First-principles data

Ge6S5Te in C2/m by r2SCAN → calculated density 4.677 g cm⁻³, mean nearest-neighbour distance 2.573 Å, length of lattice vector a 6.681 Å, b-axis lattice constant 12.00 Å, c lattice constant 6.812 Å, angle between the a and c axes of the conventional cell 109.8 °
β1-AlCu3 in Fm-3m by PBEsol+D3(BJ) → lowest optical phonon frequency at Γ (imaginary shown as negative) 177.3 1/cm
MgSO4 in I-4 by SevenNet-0 (machine-learned potential) (remark: without LO-TO splitting) → highest Γ-point phonon frequency 1091 1/cm [lab value: MgSO4 (Pnma): highest zone-centre phonon = 1256 cm⁻¹ (powder, Raman spectroscopy)]
hexagonal CuGaMn in P63/mmc, +2.4% biaxial strain in the (11-20) plane, other dimensions held by PBEsol (remark: without LO-TO splitting) → highest Γ-point phonon frequency 254 1/cm
trigonal S7Se3Sn3Ti2 in P3m1 by rVV10 → ΔEf -0.76 eV per atom
monoclinic CN3Nb2V2 in P2/m by r2SCAN → mean V-site bond distance (CN = 6) 2.146 Å
rock-salt CaO in Fm-3m, +0.8% biaxial strain in the (111) plane by PBEsol → static dielectric constant κ 16.3 [lab value: unstrained CaO (Fm-3m): static permittivity = 11.8 (283 K, at 2 MHz)]
Sc2AsTe in R-3m by TM → density of electronic states g(E) within roughly 0.2 eV on either side of the Fermi level 0.444 states/eV per atom, Fermi-surface average of vF 4.948 10⁵ m/s
tetragonal Al2In2NSb3 in P-4m2 by HSE06 → calculated band gap Eg 0.00 eV
orthorhombic O2SW in Cmmm by PBEsol → ΔEf -1.22 eV per atom
Ag7Cu in Fm-3m by HSE06 → density of electronic states g(E) within roughly 0.2 eV on either side of the Fermi level 0.254 states/eV per atom
Mg3Zn5S5Se3 in P3m1 by r2SCAN → directional harmonic mean hole mass ⟨1/mh*⟩⁻¹ 0.458 m_e
CdAg2TiS4 in I-4, on the lattice of MgAg2TiS4 by HSE06 → calculated minimum direct energy gap 2.540 eV
monoclinic Be3SeTe3Zn in Pm, +1% biaxial strain in the (100) plane by PBEsol → lowest optical phonon frequency at Γ (imaginary shown as negative) 54.09 1/cm
CrGa in Cmcm by PBEsol+SOC → density of electronic states g(E) within roughly 0.2 eV on either side of the Fermi level 0.950 states/eV per atom, largest single-site spin moment (m_max) 0.804 μ_B, max. abs. orbital moment on a single atom 0.002 μ_B
tetragonal Co2FeMnN in P4/mmm by PET-OMat-S (machine-learned potential) → lowest optical phonon frequency at Γ (imaginary shown as negative) 115.5 1/cm
monoclinic lanthanum ditelluride (LaTe2) in C2/m, -0.75% uniaxial strain along [100] by r2SCAN (remark: without LO-TO splitting) → highest Γ-point phonon frequency 151 1/cm
rhombohedral C3NTi3W in R3m by HSE06 (remark: doubtful: it includes the strain energy of another functional's geometry) → ΔEf -0.99 eV per atom
delafossite silver indium oxide, +1% uniaxial strain along [11-20] by MACE-MPA-0 (machine-learned potential) → average volume per atom 15.7 Å3/atom [lab value: unstrained AgInO2 (R-3m): volume = 14.63 Å³/atom (diffraction)]
Sr3CaAg6In2 in Pm by PBEsol → bulk modulus 50 GPa
stannite Cu2ZnGeS4 in I-42m by PBEsol → average volume per atom 18.2 Å3/atom
MgSe2 in I4/mcm by r2SCAN → average volume per atom 21.0 Å3/atom
cubic LiMgPtSn in F-43m by PBEsol → density of electronic states g(E) within roughly 0.2 eV on either side of the Fermi level 0.270 states/eV per atom, Fermi-surface average of vF 9.734 10⁵ m/s, direction-averaged Drude plasma frequency 6.545 eV, product of resistivity and electron mean free path, averaged over directions 11.69 10⁻¹⁶ Ω m²
orthorhombic Cs2PdSe2 in Immm, on the lattice of Cs2PdS2 by r2SCAN+D3(BJ)-ATM (remark: without LO-TO splitting) → highest Γ-point phonon frequency 251 1/cm